How well do first-principles methods describe TmS (Fm-3m)?

### Lattice constant a
| source | value | notes |
|---|---|---|
| DFT (PBEsol) | 5.457 Å | calculated |
| experiment | 5.41 Å | - |
| experiment | 5.42 Å | - |
| experiment | 5.417 Å | - |